First-principles data

Formula, Space group, System, Functional, Remark, Result, measured
Cd6STe5, C2/m, -, HSE06, doubtful: it includes the strain energy of another functional's geometry, formation energy per atom -0.40 eV atom⁻¹, -
WRu3Si4, R3, -, r2SCAN+D3(BJ), -, mean density of states in a window of roughly ±0.2 eV centred on EF 0.520 states/eV per atom, -
RuSi, "P4/nmm, tetragonal", using the PtSi cell parameters, MS2, -, calculated band gap 0.00 eV, unstrained RuSi (P213): band gap 0.26 eV (electrical transport)
Ba2Zn2AsSbF2, "P4mm, tetragonal", -1% [100] uniaxial strain, r2SCAN, without LO-TO splitting, top zone-centre optical mode 263 1/cm, -
RbCsAg3AuAs2, Cm, -, HSE06, without LO-TO splitting, top zone-centre optical mode 289 1/cm, -
ScAlF6, "Fm-3m, cubic", using the YAlF6 cell parameters, PBEsol, -, calculated band gap 5.89 eV, -
TiMo2Al, "F-43m, cubic", -, r2SCAN, -, cell length a 6.283 angstrom; ρ 7.143 g/cm3; mean NN distance 2.721 angstrom, -
RbLiTeBr6, "P312, trigonal", -, HSE06, -, calculated smallest direct gap 3.372 eV, -
CaIn2SnO6, R3, -, HISS, without LO-TO splitting, top zone-centre optical mode 661 1/cm, -
Cs2Na2OAt2, I4/mmm, -, PBE0, -, calculated smallest direct gap 3.055 eV; shear modulus (VRH average) 4.46 GPa; Young's modulus E in the Hill approximation 11.79 GPa; elastic stiffness coefficient c11 22.07 GPa; elastic stiffness coefficient c12 21.25 GPa; elastic stiffness coefficient c13 2.30 GPa, -
Mg2Pd3In, "R-3m, rhombohedral", -, r2SCAN, -, mean density of states in a window of roughly ±0.2 eV centred on EF 0.332 states/eV per atom, -
SnGe7C4, "P3m1, trigonal", +1% [11-20] uniaxial strain, r2SCAN, -, cell length a 3.523 angstrom; c-axis lattice parameter 17.80 angstrom; ρ 5.823 g/cm3; mean NN distance 2.088 angstrom; minimum first-shell distance around Ge 1.970 angstrom; largest Ge–ligand distance in the first coordination shell 2.447 angstrom, -